[vdW-DF-cx] monoclinic TiSnS4 (space group #12): calculated energy band gap = 0.00 eV
[PET-OMat-S (machine-learned potential)] orthorhombic Hg3Sb (space group #25), lattice parameters set to Ag3Sb values (remark: without LO-TO splitting): ω_max(Γ) = 162 cm^-1
[DFT-r2SCAN] cubic CoSe2 (space group #205): density of states N(E) averaged over approximately EF ± 0.4 eV = 0.746 states/eV per atom
[MACE-MPA-0 (machine-learned potential)] trigonal Mg2CuO3 (space group #164): average volume per atom = 9.7 Å3/atom
[SevenNet-0 (machine-learned potential)] cubic CsRbPbCl6 (space group #216): average volume per atom = 34.1 Å3/atom
[DFT (LDA)] monoclinic RhCu3Al8 (space group #5): cell parameter a = 7.596 angstrom, b lattice parameter = 5.974 angstrom, cell parameter along the c axis = 7.771 angstrom, density = 4.910 g/cm^3, mean nearest-neighbour distance = 2.475 angstrom, cell angle beta (conventional cell) = 102.3 °
[rSCAN] Al2Mo (space group Fm-3m), on the lattice of Al2Cu: density of states N(E) averaged over approximately EF ± 0.2 eV = 0.694 states/eV per atom, Fermi velocity averaged over the Fermi surface = 4.987 10⁵ m/s, spin polarization near the Fermi level = -23.11 %
[HSE06@PBE] ZrPtS2Se2, sheet, uniaxial Δa/a0 = +4.5% at fixed transverse dimensions, with a the shortest lattice vector: calculated energy band gap = 1.25 eV
[DFT-PBEsol] orthorhombic Fe2CoPt3Ni2 (space group #25), +1.5% (001) biaxial strain, out-of-plane dimension fixed: largest single-site spin moment (m_max) = 3.048 μB, average of the two in-plane principal stresses (tension taken as positive) = 7.404 GPa
[DFT-PBEsol] orthorhombic ordered Hg0.25Zn0.75Te (space group #38), uniaxially strained by -3% along [010]: calculated minimum vertical band gap = 0.523 eV
[DFT-PBEsol] orthorhombic ordered W0.5Mo0.5N (space group #25), +3% (001) biaxial strain, out-of-plane dimension fixed: density of states N(E) averaged over approximately EF ± 0.2 eV = 0.544 states/eV per atom, Fermi velocity averaged over the Fermi surface = 5.160 10⁵ m/s, strain energy per atom = 49.74 meV per atom, average of the two in-plane principal stresses (tension taken as positive) = 24.91 GPa
[LAK] VMoO5 (space group I4mm): density of states N(E) averaged over approximately EF ± 0.2 eV = 0.296 states/eV per atom
[DFT-PBE] trigonal CdAs2O6 (space group #162), lattice parameters set to MnAs2O6 values (remark: without LO-TO splitting): ω_max(Γ) = 745 cm^-1
[DFT (LDA)] rhombohedral Al2InGaSe6 (space group #146) (remark: doubtful: the gap is so narrow that the bands may be inverted): directional harmonic mean hole mass ⟨1/mh*⟩⁻¹ = 0.470 mₑ
[PET-OMAD-S (machine-learned potential)] monoclinic Li2Ag3In3 (space group #8): average volume per atom = 18.0 Å3/atom
[DFT-r2SCAN] tetragonal PbZrO3 (space group #99), lattice parameters set to PbTiO3 values: calculated energy band gap = 2.59 eV
[PBE+D3(BJ)] Bi4O4Cl3Br (space group Amm2), +3% biaxial strain in the (001) plane (remark: doubtful): directional harmonic mean hole mass ⟨1/mh*⟩⁻¹ = 2.156 mₑ
[r2SCAN+D3(BJ)] rhombohedral SbAs (space group #160), +4.5% shear deformation between [11-20] and [0001]: density of states N(E) averaged over approximately EF ± 0.2 eV = 0.071 states/eV per atom, strain energy per atom = 6.921 meV per atom, shear stress τ = 1.930 GPa
[WC] L12 PdCu3 (space group Pm-3m): density of states N(E) averaged over approximately EF ± 0.2 eV = 0.378 states/eV per atom, Fermi velocity averaged over the Fermi surface = 6.210 10⁵ m/s
[DFT-PBEsol] cubic CdO (space group #216), under biaxial strain of +2% in the (110) plane: density = 6.445 g/cm^3, mean nearest-neighbour distance = 2.207 angstrom, smallest first-neighbour distance of oxygen = 2.207 angstrom, maximum first-shell O–neighbour separation r_max = 2.210 angstrom, strain along the (110) plane normal = -2.584 %; vs measured: unstrained CdO (rock-salt, Fm-3m): density = 8.15 g/cm³
[DFT-PBEsol] Hf2TiO6 (space group P-3m1): calculated minimum vertical band gap = 1.991 eV
[DFT-PBE] tetragonal ScGa2AlN4 (space group #111): calculated energy band gap = 2.55 eV
[rigid-ion Morse (force field)] cubic MgZnAl4O8 (space group #216), under biaxial strain of +2.25% in the (001) plane: strain energy per atom = 5.935 meV per atom, average of the two in-plane principal stresses (tension taken as positive) = 4.398 GPa
[PET-MAD-S 1.6 (machine-learned potential)] rhombohedral BiTe (space group #166), +2.25% (0001) biaxial strain, out-of-plane dimension fixed (remark: doubtful: it relaxed to a cell whose proportions differ from the given one's by over 8%): strain energy per atom = 11.14 meV per atom, average of the two in-plane principal stresses (tension taken as positive) = 2.250 GPa
[DFT-HSE06] cubic AlN (space group #216): calculated minimum vertical band gap = 5.511 eV; vs measured: AlN (F-43m): smallest direct gap = 5.93 eV (film, spectroscopic ellipsometry)
[DFT-PBE] ZrSi (space group Cmmm): enthalpy of formation = -0.57 eV/atom; vs measured: ZrSi (phase not stated): formation enthalpy = -35.5 kcal/mol (298 K)
[DFT-PBE] MgZn7Se8 (space group Pm): average electron effective mass = 0.11 mₑ
[DFT-HSE06] trigonal Hf2TiS6 (space group #164): calculated energy band gap = 1.22 eV
[DFT (LDA)] orthorhombic Li4TiO4 (space group #63), +1% axial strain along [001] at fixed cross-section (remark: doubtful: the k-points may have missed a band edge, or a crossing of bands): average electron effective mass = 3.84 mₑ
[DFT-PBE] RuPdSi4 (space group R-3m): average volume per atom = 15.7 Å3/atom
[DFT-HSE06] trigonal Rb2IrF6 (space group #164): largest single-site spin moment (m_max) = 0.563 μB
[revPBE] tetragonal SiO2 (space group #141): average volume per atom = 8.9 Å3/atom; vs measured: SiO2 (P3121): volume = 12.58 Å³/atom (diffraction)